{"formula": "cubic OsAl", "sg": "Pm-3m, No. 221", "xc": "r2SCAN", "calculated band gap [eV]": 0.0, "experiment": "band gap = 0 eV (a metal, no gap)"}
{"formula": "monoclinic La3ONSe2", "sg": "C2/m, No. 12", "xc": "HSE06", "calculated least direct gap [eV]": 2.86, "density [g/cm³]": 5.90, "energy above competing phases [meV/atom]": 6}
{"formula": "monoclinic ZnMoO4 (zinc molybdenum oxide)", "sg": "P2/c, No. 13", "xc": "LDA", "static permittivity": 20, "experiment": "ZnMoO4 (P-1): static permittivity = 8.67 (ceramic, microwave frequency)"}
{"formula": "tetragonal NbO(AsO4)", "sg": "P4/n, No. 85", "xc": "r2SCAN", "energy of formation [eV per atom]": -2.1}
{"formula": "GaAlSb2", "sg": "P3m1", "case": "gap: own, wavelength: 589, thickness: 500", "xc": "r2SCAN", "calculated height of the onset of absorption above the band gap [eV]": 0.27, "calculated Kane energy of the transition across the least direct gap [eV]": 4.47, "spread of the onset of absorption between polarisations [eV]": 0.35, "absorption coefficient at 589 nm [per μm]": 11.24, "limiting solar efficiency of a film 500 nm thick [%]": 12.1, "refractive index at 589 nm": 4.27}
{"formula": "NaBeSnF7", "sg": "P21/c", "xc": "r2SCAN+rVV10", "volume [Å³ per atom]": 16}
{"formula": "tetragonal HgCd(SCN)4 (cadmium tetrathiocyanatomercurate(II))", "sg": "I-4, No. 82", "xc": "r2SCAN, of the electrons alone, at long wavelengths", "refractive index": 1.851, "birefringence": 0.209, "experiment": "refractive index = 1.9636 (single crystal, at 656.3 nm, in the basal plane, 293 K)"}
{"formula": "delafossite AgScO2", "xc": "HSE06+D3", "energy of formation [eV per atom]": -2.4}
{"formula": "YIr3BeSi", "sg": "P-6m2", "xc": "r2SCAN", "highest vibration at Γ, without the longitudinal shift [cm⁻¹]": 599, "lowest optical vibration [cm⁻¹]": 61, "frequency of Y in step with its own copies [cm⁻¹]": 106}
{"formula": "monoclinic Ca2PdTiO6", "sg": "C2/m, No. 12", "xc": "r2SCAN, of the electrons alone, at long wavelengths", "refractive index": 2.546, "birefringence": 0.474}
{"formula": "monoclinic BaSb2S4", "sg": "C2/m, No. 12", "xc": "r2SCAN+rVV10", "volume [Å³ per atom]": 26, "experiment": "BaSb2S4 (P21/c): volume = 26.58 Å³/atom (diffraction)"}
{"formula": "cubic Y3Se4", "sg": "Pm-3m, No. 221", "xc": "r2SCAN+rVV10", "spin polarisation of the current, negative for the minority spin [%]": 0.0}
{"formula": "LuAl2B6", "sg": "P6/mmm", "xc": "PBEsol", "net moment [μB per atom]": 0.0}
{"formula": "tetragonal Ca2Po5Te", "sg": "P4/mmm, No. 123", "xc": "r2SCAN", "volume [Å³ per atom]": 36}
{"formula": "Sc2(CN2)3", "sg": "P6322", "xc": "DD-r2SCANH", "excess of the least direct gap over the band gap by DD-r2SCANH [eV]": 0.08}
{"formula": "monoclinic PdNb2Se6", "sg": "C2/m, No. 12", "xc": "r2SCAN+rVV10", "spin polarisation of the current, negative for the minority spin [%]": 0.0, "root-mean-square Fermi velocity [10⁵ m/s]": 4.05, "lowest plasma frequency of any direction [eV]": 0.44, "resistivity times mean free path [10⁻¹⁶ Ω m²]": 64.2, "resistivity times mean free path, along the best axis [10⁻¹⁶ Ω m²]": 26.8, "resistivity times mean free path, along the worst axis [10⁻¹⁶ Ω m²]": 803.9}
{"formula": "trigonal SbSeI (antimony selenide iodide)", "sg": "P3m1, No. 156", "xc": "r2SCAN+rVV10", "static permittivity": 42}
{"formula": "tetragonal CsGa3", "sg": "I-4m2, No. 119", "xc": "r2SCAN", "calculated Kane energy of the transition across the least direct gap [eV]": 2.45, "calculated height of the onset of absorption above the band gap [eV]": 0.24}
{"formula": "AuCu3-type YPt3", "xc": "r2SCAN", "density [g/cm³]": 16.24, "states at Fermi level [per eV per atom]": 0.72}
{"formula": "cubic InGe7", "sg": "P-43m, No. 215", "xc": "r2SCAN", "volume [Å³ per atom]": 24}
{"formula": "rhombohedral TiNb2B4C", "sg": "R-3m, No. 166", "xc": "r2SCAN", "volume [Å³ per atom]": 9}
{"formula": "orthorhombic CsAu (caesium auride)", "sg": "Pnma, No. 62", "xc": "r2SCAN+rVV10", "calculated Kane energy of the transition across the least direct gap [eV]": 0.31}
{"formula": "tetragonal MgAl2GeAs4", "sg": "I-4, No. 82", "xc": "HSE06", "calculated least direct gap [eV]": 1.44}
{"formula": "Cs2I3Br", "sg": "C2/m", "xc": "r2SCAN", "electronic permittivity": 3.91}